Computed values

Crystal  Space group  System  observed  Theory  Remark  top zone-centre optical mode [1/cm]
cubic Cs4ZnCl6  Im-3m  -  -  PET-MAD-S 1.6 (machine-learned potential)  without LO-TO splitting  212
Hg3ZnTe4  P-4m2  +2.4% biaxial strain in the (001) plane, other dimensions held  -  LDA  without LO-TO splitting  166
monoclinic SnC5Si2  Cm  -  -  GFN1-xTB (tight binding)  doubtful: it relaxed to a cell whose proportions differ from the given one's by over 8%; without LO-TO splitting  1059
fluorite-type CoSi2  Fm-3m  -  -  AM05  without LO-TO splitting  355
cubic ordered GaP0.25As0.75  P-43m  -  -  PBEsol  without LO-TO splitting  337
trigonal Li2MnN2  P-3m1  +1.5% uniaxial strain along [1-100]  -  PET-OMat-S (machine-learned potential)  without LO-TO splitting  660
monoclinic Ta3V3B8  Cm  -  -  MACE-MPA-0 (machine-learned potential)  without LO-TO splitting  798
β-MoSi2  P6222  -  MoSi2 (I4/mmm): highest zone-centre phonon 440 cm⁻¹ (Raman scattering)  PBE  without LO-TO splitting  405
CdZn4S5  R3m  -  -  Stillinger-Weber (force field)  without LO-TO splitting  463
rhombohedral BiRuAl2O6  R3  -  -  SevenNet-l3i5 (machine-learned potential)  without LO-TO splitting  645
trigonal ordered In0.5Al0.5N  P3m1  -2% biaxial strain in the (0001) plane  -  PET-OMat-S (machine-learned potential)  without LO-TO splitting  712
PdNiTe4  P2/m  -  -  vdW-DF-C09  without LO-TO splitting  232
orthorhombic ordered AuGa0.5Al1.5  Pmmm  -  -  PET-OMat-S (machine-learned potential)  without LO-TO splitting  282
Cd2SSe  P-4m2  -  -  PET-OMat-S (machine-learned potential)  without LO-TO splitting  235
tetragonal MgGeSi2N4  I-4  -  -  PET-OMat-S (machine-learned potential)  without LO-TO splitting  870
Ca2CuO2Br2  -  freestanding sheet  -  r²SCAN  without LO-TO splitting  622